First-principles data

TPSS predicts that the tungsten hafnium iridium oxide WHfIr₂O₈ (No. 47) (in the WRuIr₂O₈ lattice) has a density of states within about 0.4 eV of the Fermi energy of 0.388 states/eV per atom.
Experimentally, GaPO4 (P3121) has an electronic permittivity of 2.57 (optical) and a refractive index of 1.603 (quartz type, at 589 nm). DFT-LDA predicts that α-gallium orthophosphate has a lowest zone-center optical phonon frequency (negative if imaginary) of 48.85 cm⁻¹, a mean high-frequency relative permittivity of 2.781, a polarization-averaged long-wavelength refractive index of 1.668 and a ne − no of 0.020.
DFT (PBEsol) predicts that beta-silicon nitride (ε_biax = -2.4% in the (0001) plane) has an E(ε) − E(0) of 21.42 meV per atom and a mean in-plane stress σ∥ (positive = tensile) of -13.71 GPa.
SevenNet-0 (machine-learned potential) gives hcp Cu (P63/mmc) (remark: without LO-TO splitting) a highest Γ-point phonon frequency of 237 cm⁻¹.
PET-MAD-S 1.6 (machine-learned potential) predicts that D022 titanium trialuminide (remark: without LO-TO splitting) has a highest Γ-point phonon frequency of 345 cm⁻¹.
Experiment gives unstrained Ca2Au2Pb (P4/mbm) a volume of 24.72 Å³/atom (293 K, diffraction). DFT (PBEsol) predicts that Ca₂Au₂Pb intermetallic (No. 127) (uniaxial [110] strain of +2%) has a V/N of 24.5 Å³ per atom.
HSE03 predicts that ordered TiSi₀.₅Ge₀.₅O₄ (No. 44) has a calculated smallest direct gap of 2.913 eV.
MACE-MPA-0+D3(BJ) (machine-learned potential) gives ordered InTe₀.₅Se₀.₅ (No. 8) (uniaxial [100] strain of -1.6%) a V/N of 32.4 Å³ per atom.
DFT (PBE) predicts that CuO2 (Fd-3m) (-1% biaxial strain in the (001) plane) has a net magnetic moment μ of 0.33 μ_B/atom.
r²SCAN+rVV10 predicts that alpha-Sn (Fd-3m) (at 1.5 GPa) has a density of states within about 0.2 eV of the Fermi energy of 0.021 states/eV per atom.
hybrid DFT (HSE06) predicts that Mg2SSe (P-4m2) has a calculated smallest direct gap of 3.851 eV.
DFT (PBEsol) gives Ba₃CaN₂O (No. 123) a ΔEf of -1.25 eV atom⁻¹.
DFT-LDA predicts that bismuth selenochloride (No. 62) has a calculated smallest direct gap of 1.591 eV.
When AgBr (Fm-3m) is measured, the Young's modulus is 24.7 GPa. When AgBr (rocksalt, Fm-3m) is measured, the shear modulus is 9 GPa. DFT (PBEsol) predicts that AgBr (F-43m) has a VRH shear modulus G of 3.85 GPa, an E_VRH of 11.17 GPa, a c11 of 38.94 GPa, a c12 of 35.31 GPa and a c44 of 6.35 GPa.
MS2 gives NaAuF4 (I4/mcm) a calculated VBM–CBM gap of 2.50 eV.
rigid-ion Morse (force field) gives Mg3Zn5O8 (P3m1) a V/N of 11.8 Å³ per atom.